Crystal & Symmetry & Case & measured & Theory & Remark & Result \\
\hline
Pb8S7Se & Cmmm, No. 65 & Sn substitutional on Pb (site 4 of 4), 6.25% Sn doping & - & HSE06 & - & theoretical widest gap near the Fermi level 0.649 eV; theoretical gap between filled and empty levels 0.649 eV \\
wakefieldite (yttrium orthovanadate) & - & Ta substitutional on vanadium, 16.7% Ta doping & undoped YVO4 (I41/amd): band gap 3.7 eV (phosphor host, Eu activated) & LAK & - & theoretical widest gap near the Fermi level 3.625 eV; theoretical gap between filled and empty levels 3.625 eV \\
CdHg2ZnTe4 & P-42m, No. 111 & - & - & HISS & - & theoretical widest gap near the Fermi level 1.192 eV; theoretical gap between filled and empty levels 1.192 eV \\
AlVO4 & Pnc2 & neutral V vacancy, 24-atom cell & - & HSE06 & - & theoretical widest gap near the Fermi level 1.826 eV; theoretical gap between filled and empty levels 1.826 eV; net spin moment of the cell 5 μB; largest spin moment on one atom 0.829 μB \\
FrNbOBr4 & C2, No. 5 & neutral Br vacancy (site 1 of 2), 35-atom host supercell & - & optPBE-vdW & - & theoretical widest gap near the Fermi level 1.821 eV; theoretical gap between filled and empty levels 0.000 eV \\
MgNiO3 & R-3, No. 148 & neutral H interstitial, 40-atom host supercell & - & HSEsol & - & theoretical widest gap near the Fermi level 2.546 eV; theoretical gap between filled and empty levels 2.546 eV; net spin moment of the cell 1 μB; largest spin moment on one atom 0.872 μB \\
tantala & Cmmm, No. 65 & neutral Li interstitial, 28-atom host supercell & undoped Ta2O5 (phase not stated): band gap 3.9 eV & GGA-PBEsol & - & theoretical widest gap near the Fermi level 2.239 eV; theoretical gap between filled and empty levels 0.000 eV \\
Ba3Ti2MnO9 & P-3m1, No. 164 & neutral Ba vacancy (site 2 of 2), 30-atom host supercell & - & r2SCAN+rVV10 & - & theoretical widest gap near the Fermi level 1.016 eV; theoretical gap between filled and empty levels 0.000 eV \\
ZrNb3O6 & R-3, No. 148 & Sc substitutional on Zr, site fraction 1/4 & - & r²SCAN & - & theoretical widest gap near the Fermi level 0.913 eV; theoretical gap between filled and empty levels 0.177 eV \\
alpha-osmium tetraphosphide & - & neutral P vacancy (next to 2 Os and 2 P), 30-atom host supercell & undoped OsP4 (r, CdP4 type, P21/c): band gap 0.4 eV (powder, 300 to 500 K, thermal gap, twice the resistivity activation energy, resistivity vs temperature) & HSE06 & - & theoretical widest gap near the Fermi level 0.397 eV; theoretical gap between filled and empty levels 0.397 eV; net spin moment of the cell 1 μB; largest spin moment on one atom 0.214 μB \\
WMo2S5Te & - & two-dimensional crystal & - & r²SCAN & - & theoretical widest gap near the Fermi level 1.573 eV; theoretical gap between filled and empty levels 1.573 eV \\
MgBiO3 & R3, No. 146 & Ca substitutional on Mg (site 1 of 2), site fraction 1/8 & - & HSE06 & - & theoretical widest gap near the Fermi level 2.102 eV; theoretical gap between filled and empty levels 2.102 eV \\
In2Al3P2As3 & Cm & Hg substituting for Al (next to 1 As and 3 P), 1 in 15 & - & r²SCAN & - & theoretical widest gap near the Fermi level 1.660 eV; theoretical gap between filled and empty levels 0.000 eV \\
CaFeOSe & Pnma & neutral Fe interstitial, 32-atom cell & undoped CaFeOSe (orthorhombic layered, corner-shared FeSe2O2 tetrahedra, Pnma): band gap 1.83 eV (single crystal, 300 K, single-crystal optical absorption) & DD-r2SCANH & - & theoretical widest gap near the Fermi level 0.945 eV; theoretical gap between filled and empty levels 0.945 eV; net spin moment of the cell 2 μB; largest spin moment on one atom 3.394 μB \\
inverse spinel nickel ferrite & Imma, No. 74 & neutral O vacancy (next to 2 Fe and 2 Ni), 28-atom host supercell & - & HSE06 & doubtful & theoretical widest gap near the Fermi level 0.899 eV \\
Ga2SeS & Pmn21 & Bi substituting for Se (site 1 of 2), 1 in 8 & - & r2SCAN+D3(BJ)-ATM & - & theoretical widest gap near the Fermi level 0.926 eV; theoretical gap between filled and empty levels 0.000 eV \\